When Cu1 Ga1 S1 Se1 [I2_12_12_1] is calculated with r2SCAN meta-GGA, the volume is 20 A^3/atom. We ran rMS-RPBEl on Hf1 P2 [P6/mmm] and found that its volume is 16 A^3/atom. When Cd3 Hg2 Mg1 Se6 [P3m1] is calculated with DFT-LDA, the volume is 28 A^3/atom. When Cl1 Lu1 O4 Sb2 [P4/mmm] ((100) biaxial strain, ε = +0.8%) is calculated with r2SCAN meta-GGA, the volume is 15 A^3/atom. When Ca1 S1 Sc1 Se1 [R3m] is calculated with HSE06 hybrid DFT, the volume is 21 A^3/atom. When Al1 N1 Y3 [Pm-3m] ((111) biaxial strain, ε = +0.8%) is calculated with r2SCAN+rVV10, the volume is 22 A^3/atom. We ran EAM (force field) on Co4 Cu5 [I4/mmm] and found that its volume is 11 A^3/atom. When Al4 Cu1 Ru1 [P4/mcc] is calculated with rev-vdW-DF2, the volume is 16 A^3/atom. When Al1 Ta2 Zn1 [Amm2] ((001) biaxial strain, ε = +2%) is calculated with HSE06 hybrid DFT, the volume is 17 A^3/atom. When wolframite-type MgWO4 [P2/c] (-1% biaxial strain in the (001) plane) is calculated with PET-OMAD-S (machine-learned potential), the volume is 11 A^3/atom. When unstrained MgWO4 (P2/c) is measured, the volume is 11.00 Å³/atom (diffraction). When Ag5 Sb1 Zr1 [P4/mmm] is calculated with GGA-PBEsol, the volume is 20 A^3/atom. We ran BEEF-vdW on L12 Ni3In and found that its volume is 13 A^3/atom. We ran vdW-DF-C09 on S4 V1 Zr1 [P2/m] and found that its volume is 19 A^3/atom. When Cl2 S1 Zn2 [P-3m1] is calculated with optB88-vdW, the volume is 20 A^3/atom. We ran PET-OMat-S (machine-learned potential) on ordered Ge0.125Si0.875 [Pm] and found that its volume is 21 A^3/atom. We ran HSE06 hybrid DFT on As2 La1 Ni1 Pd1 [I-4m2] ((110) biaxial strain, ε = +0.5%) and found that its volume is 18 A^3/atom. We ran PET-OMat-S (machine-learned potential) on ilmenite NiTiO3 [R-3] (+1.5% uniaxial strain along [1-100]) (remark: not the ground state) and found that its volume is 10 A^3/atom. Experimentally, unstrained NiTiO3 (R-3) has a volume of 10.08 Å³/atom (diffraction). We ran GFN1-xTB (tight binding) on ordered In0.5Ga0.5P0.5As0.5 [P3m1] ((10-10) biaxial strain, ε = -0.8%) and found that its volume is 24 A^3/atom. When ordered Cd0.75Hg0.25S0.25Te0.75 [P3m1] (-1.5% [11-20] uniaxial strain) is calculated with GGA-PBEsol, the volume is 32 A^3/atom. We ran rVV10 on Ge1 Sb1 Se3 [R-3] (+0.5% [1-100] uniaxial strain) and found that its volume is 28 A^3/atom. When ordered TiAsTe0.5Se0.5 [Imm2] is calculated with DFT-LDA, the volume is 18 A^3/atom. When Cu1 K1 O1 [I4/mmm] ((001) biaxial strain, ε = -1.5%) is calculated with GGA-PBEsol, the volume is 19 A^3/atom. In the lab, unstrained Cu1 K1 O1 (I4/mmm) shows a volume of 19.82 Å³/atom (diffraction). When Al2 Y1 Zn3 [P6/mmm] is calculated with HSE06 hybrid DFT, the volume is 18 A^3/atom. When Ga1 Hf1 Pd1 [P-6m2] is calculated with r2SCAN meta-GGA, the volume is 17 A^3/atom. Measurements on Ga1 Hf1 Pd1 (P-62c) find a volume of 16.99 Å³/atom (293 K, diffraction). When InSbO3 [R3m] (at 4.5 GPa) is calculated with GGA-PBEsol, the volume is 15 A^3/atom. When Li5 Nb1 O5 [C2/m] is calculated with vdW-DF2, the volume is 10 A^3/atom. When FeSi [P6/mmm] is calculated with r2SCAN+rVV10, the volume is 13 A^3/atom. We ran MACE-MPA-0 (machine-learned potential) on Ag4 O3 [I4_1/amd] and found that its volume is 17 A^3/atom. When Sb1 Sr1 Ti1 [I4/mmm] is calculated with GGA-PBEsol, the volume is 27 A^3/atom. When Hf2Au2CuZnAl2 [P-4m2] is calculated with HSE12, the volume is 17 A^3/atom. We ran optPBE-vdW on Mo4AlGeC2 [P-6m2] and found that its volume is 14 A^3/atom. When Mg2 Pd3 Sb1 [P-3m1] ((0001) biaxial strain, ε = -1.2%) is calculated with GGA-PBEsol, the volume is 16 A^3/atom.